Calculated properties

At the PET-MAD-S 1.6 (machine-learned potential) level, NaYSTe [R3m] (remark: without LO-TO splitting) shows a top zone-centre optical mode of 257 cm⁻¹.
At the DFT-HSE06 level, ordered AlP0.75As0.25 [P-4m2] (ε_biax = +2% in the (001) plane) (remark: without LO-TO splitting) shows a top zone-centre optical mode of 456 cm⁻¹.
According to PET-OMat-S (machine-learned potential), ordered Sn0.4Ge0.6S0.4Se0.6 [R3m] (under 0.5 GPa) (remark: without LO-TO splitting) has a top zone-centre optical mode of 252 cm⁻¹.
According to DFT-r2SCAN, SrIn2O4 [Pnma] (-3% biaxial strain in the (010) plane, other dimensions held) (remark: without LO-TO splitting) has a top zone-centre optical mode of 654 cm⁻¹.
At the DFT-HSE06 level, Ca3AlN3 [P4/mmm] (remark: without LO-TO splitting) shows a top zone-centre optical mode of 1008 cm⁻¹.
At the PET-OMat-S+D3(BJ) (machine-learned potential) level, indium(II) sulfide (InS) [P63/mmc] (remark: without LO-TO splitting) shows a top zone-centre optical mode of 291 cm⁻¹. In experiments on InS (Pnnm), the highest zone-centre phonon is 317.6 cm⁻¹ (single crystal, 300 K, Raman scattering).
According to PET-OMat-S (machine-learned potential), NaGeP [P63mc] (remark: without LO-TO splitting) has a top zone-centre optical mode of 368 cm⁻¹.
At the DFT-r2SCAN level, GaIn2Sb3 [Imm2] (remark: without LO-TO splitting) shows a top zone-centre optical mode of 205 cm⁻¹.
According to SevenNet-0 (machine-learned potential), Zn4AuTi [P6/mmm] (remark: without LO-TO splitting) has a top zone-centre optical mode of 219 cm⁻¹.
According to DFT-PBEsol, WMoRu2 [P4/mmm] (remark: without LO-TO splitting) has a top zone-centre optical mode of 218 cm⁻¹.
At the DFT-PBEsol level, InGaSe2 [I4/mcm] (on the lattice of InGaTe2) (remark: without LO-TO splitting) shows a top zone-centre optical mode of 248 cm⁻¹.
According to DFT-r2SCAN, HgPdTl2Cl6 [C2/m] (applied [001]–[010] shear of +4.5%) (remark: without LO-TO splitting) has a top zone-centre optical mode of 353 cm⁻¹.
According to PET-OMat-S (machine-learned potential), HgPdZr4 [P4/mmm] (remark: without LO-TO splitting) has a top zone-centre optical mode of 210 cm⁻¹.
At the SevenNet-0 (machine-learned potential) level, NbScMg2O6 [R3] (remark: without LO-TO splitting) shows a top zone-centre optical mode of 737 cm⁻¹.
According to MACE-MPA-0 (machine-learned potential), InZn2PdSr [Imm2] (remark: without LO-TO splitting) has a top zone-centre optical mode of 149 cm⁻¹.
At the PET-OMAD-S (machine-learned potential) level, In3Zn [Pm-3m] (remark: without LO-TO splitting) shows a top zone-centre optical mode of 128 cm⁻¹.
At the DFT-r2SCAN level, 2H-carborundum (+0.5% strain applied along the [11-20] axis) (remark: without LO-TO splitting) shows a top zone-centre optical mode of 846 cm⁻¹. In experiments on unstrained SiC (3-layer polytype, F-43m), the highest zone-centre phonon is 795 cm⁻¹ (Raman).
At the DFT-PBEsol level, AlPtFeMn [F-43m] (remark: without LO-TO splitting) shows a top zone-centre optical mode of 321 cm⁻¹.
At the DFT-r2SCAN level, Sr4PBiO [I4mm] (remark: without LO-TO splitting) shows a top zone-centre optical mode of 320 cm⁻¹.
At the DFT-PBEsol level, PdIrNb2 [P4/mmm] (remark: without LO-TO splitting) shows a top zone-centre optical mode of 232 cm⁻¹.
According to DFT-r2SCAN, Ga3AlP2Sb2 [R3m] (+2.4% uniaxial strain along [11-20]) (remark: without LO-TO splitting) has a top zone-centre optical mode of 430 cm⁻¹.
At the HSE12s level, hcp Ag [P63/mmc] (remark: without LO-TO splitting) shows a top zone-centre optical mode of 157 cm⁻¹.
At the MACE-MPA-0 (machine-learned potential) level, ordered K0.5Na0.5AlSi [P4mm] (remark: without LO-TO splitting) shows a top zone-centre optical mode of 308 cm⁻¹.
At the DFT-PBEsol level, ordered Hf0.5Zr0.5O2 [P2/c] (remark: without LO-TO splitting) shows a top zone-centre optical mode of 793 cm⁻¹.